With HSE06, we obtain for GaAl2B2As5 in R3m (with the lattice vectors of InAl2B2As5) a calculated energy band gap of 0.9 eV.

Calculations on ordered AlAs0.4P0.6 in R3m with optB86b-vdW (remark: doubtful: it includes the strain energy of another functional's geometry) yield a ΔE_f of -0.6 eV per atom.

With r²SCAN, we obtain for Mg2RuSn intermetallic in P63/mmc a crystal density of 5.774 g/cc, an average distance from each atom to its closest neighbor of 2.720 angstrom, a unit cell dimension a of 4.544 angstrom, a c lattice constant of 8.631 angstrom and a mean distance between the tin site and the 3 closest atoms of 2.624 angstrom.

With HSE06, we obtain for potassium cesium oxide (KCsO) in P4/nmm a ΔE_f of -0.8 eV per atom.

With PET-OMAD-S+D3(BJ) (machine-learned potential), we obtain for AuPSeS in P1 a modulus of rigidity (Hill average) of 15.29 GPa, an isotropic Young's modulus in the Voigt–Reuss–Hill (VRH) scheme of 40.39 GPa, a maximum zone-centre phonon frequency ω_max of the modelled cell of 513.8 1/cm and a Poisson's ratio (Voigt–Reuss–Hill average) of 0.320.

With MS-PBEl, we obtain for CoPtGe2Si2 in R-3m a volume per atom of 15 A^3/atom.

With HSEsol+SOC, we obtain for TaRh2 intermetallic in Cmmm (under biaxial strain of +1.6% in the (001) plane) a calculated energy band gap of 0.0 eV.

With GGA-PBEsol, we obtain for YPb2SbO6 in C2/m (sheared by +4.5% between the [001] and [010] axes) (remark: without LO-TO splitting) a highest phonon wavenumber at q = 0 (without LO–TO splitting) of 724 1/cm.

With optB88-vdW, we obtain for AgIn3Sb2Te2 in P-4m2 (under biaxial strain of +3% in the (001) plane) a total energy per atom referenced to zero strain of 7.613 meV per atom and a ⟨σ_∥⟩ (tension positive) of 1.079 GPa.

As measured, MgF2 (P42/mnm) has a band gap of 12.0 eV. Calculations on fluorite-type magnesium fluoride in Fm-3m with WC yield a calculated energy band gap of 6.4 eV.

Calculations on B7NAs6 in R3 with r²SCAN+D4 yield a one-third of the trace of the high-frequency dielectric tensor of 9.255, a static refractive index n(0) averaged over directions of 3.042 and a double refraction (n_e − n_o) of 0.013.

With r²SCAN, we obtain for WIr3 intermetallic in Pm-3m an electronic DOS in a window of about ±0.2 eV centered on the Fermi energy of 0.662 states/eV per atom and an average Fermi velocity of 4.757 10⁵ m/s.

In experiments on Ba2IrO4 (I4/mmm), the band gap is 0.11 eV (film, 295 K, optical absorption edge). Calculations on barium iridium oxide (Ba2IrO4) in I4/mmm (+1% biaxial strain in (110), no Poisson relaxation) with HSE06 yield a calculated energy band gap of 0.0 eV.

Calculations on Ti2N in P-3m1 with HSE03 yield a min. optical phonon freq. at Γ (imag. as negative) of 206.4 1/cm.

With GGA-PBEsol, we obtain for Zn3Al2S5Se in R3 (under biaxial strain of -1.5% in the (0001) plane) a total (electronic + ionic) dielectric constant of 9.

With r²SCAN, we obtain for gallium aluminum arsenide (Ga2AlAs3) in P31m a hole eff. mass (directional harmonic avg.) of 0.198 m₀.

With HSEsol, we obtain for CaMg2Ga2N4 in Cm a calculated minimum vertical band gap of 2.817 eV.

Calculations on Na2Sb2STe2Se in P1 with HSE06 yield a m_e* of 0.17 m₀.

With MACE-MPA-0 (machine-learned potential), we obtain for HgZnO2 in R3m a ΔE_f of -0.9 eV per atom.

Calculations on HfPtSi in F-43m (+2% uniaxial strain along [001]) with PBE0 yield a calculated minimum vertical band gap of 3.615 eV.

Calculations on ordered GaP0.2Sb0.8 in I-4 with GGA-PBEsol yield a volume per atom of 27 A^3/atom.

With MEAM (force field), we obtain for dhcp palladium (-1.6% uniaxial strain parallel to [11-20]) a total energy per atom referenced to zero strain of 2.035 meV per atom and a uniaxial stress (tension positive) of -2.884 GPa.

With HSE06, we obtain for BaAgSO in Pmmm an electronic DOS in a window of about ±0.4 eV centered on the Fermi energy of 0.169 states/eV per atom and a maximum zone-centre phonon frequency ω_max of the modelled cell of 390.4 1/cm.

With r²SCAN, we obtain for MgZnTiSnO6 in R3 a one-third of the trace of the high-frequency dielectric tensor of 4.400, a static refractive index n(0) averaged over directions of 2.098 and a double refraction (n_e − n_o) of -0.187.